First-principles data

Q: What does GW (G0W0 from HSE06) give for GeMg6O8 (Fm-3m, no. 225)?
A: The computed min. direct gap is 7.514 eV.

Task: estimate the LAK result for magnesium tin nitride (MgSnN2) (I-42d, no. 122).
Answer: computed min. direct gap 1.896 eV
When MgSnN2 (alloy, Fm-3m) is measured, the band gap is 2.3 eV.

Task: estimate the DFT-HSE06 result for RbAg2AuS2 (C2/m) (-1.6% biaxial strain in the (010) plane).
Answer: computed min. direct gap 2.926 eV

Task: estimate the WC result for CsIrSe2 (R3m, no. 160).
Answer: computed min. direct gap 1.100 eV

Task: estimate the r2SCAN+D4 result for AlPSiSe (P3m1).
Answer: computed min. direct gap 2.170 eV

Task: estimate the DFT-HSE06 result for Al4N3P (Cm, no. 8).
Answer: computed min. direct gap 0.870 eV and hole conductivity effective mass (directional harmonic mean) 0.352 m_e

Task: estimate the vdW-DF-cx result for Li3H2F (P-3m1).
Answer: computed min. direct gap 4.428 eV

Task: estimate the DFT (LDA) result for ordered TlI0.5Cl0.5 (Amm2, no. 38) (-1% biaxial strain parallel to (001)).
Answer: computed min. direct gap 1.644 eV

Task: estimate the SCAN+rVV10 result for MgNaO4Sb (I-4, no. 82) (under 20 GPa pressure).
Answer: computed min. direct gap 2.169 eV

Q: What does DFT-HSE06 give for diamond-cubic germanium (under 3 GPa pressure)?
A: The computed min. direct gap is 1.176 eV.

Task: estimate the GW (G0W0 from HSE06) result for 3C-aluminium nitride (+0.75% uniaxial deformation along [111]).
Answer: computed min. direct gap 6.408 eV
In experiments on AlN (F-43m), the smallest direct gap is 5.93 eV (film, spectroscopic ellipsometry).

Task: estimate the r2SCAN+rVV10 result for ordered Hf0.5Ti0.5S2 (P-3m1, no. 164) (biaxially strained by +3.6% in the (0001) plane, cell otherwise fixed).
Answer: computed min. direct gap 0.587 eV